Calculated properties

Within HSE06+D3, SeO2 in Pmc21 (at 2 GPa) is found to have a calculated band gap of 5.3 eV.

Within HISS, ScNb3C2P2 in P3m1 (+1% uniaxial strain along [1-100]) is found to have a calculated band gap of 0.0 eV.

Within rVV10, Ba2IrO4 in I4/mmm (-0.8% biaxial strain in the (100) plane) is found to have a calculated band gap of 0.0 eV. In the lab, Ba2IrO4 (I4/mmm) shows a band gap of 0.11 eV (film, 295 K, optical absorption edge).

Within SCAN0, trigonal Ca3HfMn2O9 in P-3m1 (on the lattice of Sr3HfMn2O9) is found to have a calculated band gap of 4.2 eV.

Within r²SCAN+rVV10, monoclinic C10H8I2N2Ni in C2/c (on the lattice of C10H8I2N2Pt) is found to have a calculated band gap of 1.5 eV.

Within DD-RSH-CAM, tetragonal Tl2VSCl5 in I4mm (on the lattice of Tl2TaSCl5) is found to have a calculated band gap of 3.2 eV.

rhombohedral Pb2CdSnTe4 in R3m (at 1 GPa) was studied in HSE, where its calculated band gap equals 0.5 eV.

orthorhombic Ge5Si4C in Imm2 (+3% biaxial strain in the (001) plane) was studied in optPBE-vdW, where its calculated band gap equals 0.0 eV.

Within HSE, rhombohedral Mo7Co6 in R-3m (+4.5% uniaxial strain along [1-100]) is found to have a calculated band gap of 0.0 eV.

hexagonal MgZrTe2 in P63/mmc (at 1 GPa) was studied in GGA-PBEsol, where its calculated band gap equals 0.2 eV.

Cs2PuO2F4 in C2/m was studied in TASK, where its calculated band gap equals 0.8 eV.

Within BEEF-vdW, hexagonal Rh4Co5Ni in P-6m2 (+3% uniaxial strain along [11-20]) is found to have a calculated band gap of 0.0 eV.

Within GGA-PBEsol, Ni2CuIn2 in P-3m1 (-3% biaxial strain in the (0001) plane) is found to have a calculated band gap of 0.0 eV.

Within HSE, Mg4In3Ga in P4/mmm is found to have a calculated band gap of 0.0 eV.

GeIrSi in Pnma was studied in TASK, where its calculated band gap equals 0.0 eV.

hexagonal AgFeS2 in P63/mmc was studied in PBEsol+SOC, where its calculated band gap equals 0.0 eV. Experimentally, AgFeS2 (I-42d) has a band gap of 0.88 eV (nanostructure, optical measurements on nanowire ensembles).

Within r²SCAN50, trigonal InGa7Te3Se5 in P3m1 (+3% biaxial strain in the (0001) plane, other dimensions held) is found to have a calculated band gap of 2.8 eV.

Within rev-vdW-DF2, monoclinic HfSeTe in C2 (remark: doubtful: it relaxed to a cell whose proportions differ from the given one's by over 8%) is found to have a calculated band gap of 0.0 eV.

AgNaMnTe2 in F222 was studied in GAM, where its calculated band gap equals 1.2 eV.

Within SCAN, RaSrCaFeO6 in F-43m is found to have a calculated band gap of 0.0 eV.

Within GGA-PBEsol, orthorhombic BeSiN2 in Pna21 (-1.6% uniaxial strain along [010]) is found to have a calculated band gap of 4.8 eV.

Within HISS, orthorhombic V6Cr5Ga in Immm is found to have a calculated band gap of 0.0 eV.

rhombohedral Zn4SSe2Te in R3m was studied in HSE, where its calculated band gap equals 1.4 eV.

monoclinic Hf5CrN6 in C2/m was studied in GGA-PBEsol (remark: not the ground state), where its calculated band gap equals 0.0 eV.

rhombohedral LiF2H in R-3m was studied in HSE06@PBE, where its calculated band gap equals 10.5 eV.

Rb3SbBr6 in Fm-3m was studied in GGA-PBEsol, where its calculated band gap equals 2.8 eV.

Within GGA-PBEsol, LaBiIn2O6 in Pmn21 (+1% biaxial strain in the (010) plane, other dimensions held) is found to have a calculated band gap of 2.7 eV.

Within GW (G₀W₀@r²SCAN), rhombohedral La2CdPtO6 in R-3 (+2.4% uniaxial strain along [1-100], other dimensions held) is found to have a calculated band gap of 3.3 eV.

Within HSE, orthorhombic Mg2Ge2P3As in Amm2 (P1 order with 50% unlike pairs) is found to have a calculated band gap of 0.0 eV.

Within GGA-PBEsol, orthorhombic Mg2CdS2Te in Cmc21 (+4.5% biaxial strain in the (001) plane, other dimensions held) is found to have a calculated band gap of 1.7 eV.

rock-salt HgO in Fm-3m was studied in MS1, where its calculated band gap equals 0.0 eV. In experiments on HgO (montroydite, Pnma), the band gap is 1.9 eV.

Within optB88-vdW, triclinic C5H7N11O6 in P-1 (at 1 GPa) is found to have a calculated band gap of 1.7 eV.